DFT results

Calculations on K2NiF4-type PbBa2O4 with HSE yield a theoretical band-gap energy of 2.45 eV. In experiments on PbBa2O4 (I4/mmm), the band gap is 1.7 eV (tetragonal, powder).
With r²SCAN, we obtain for the (100) surface of SrLa2O4 [Fd-3m] (remark: may be polar) a surface energy γ of 1.12 J/m2.